1. CuSO4 [I-4]: r2SCAN (remark: doubtful: the cells may be in different spin or electronic states, so their differences needn't come from the stated change; without LO-TO splitting) maximum zone-center phonon frequency (no LO-TO splitting) 1063 cm-1; vs measured: CuSO4 (Pnma): highest zone-centre phonon 1195 cm⁻¹ (powder, Raman)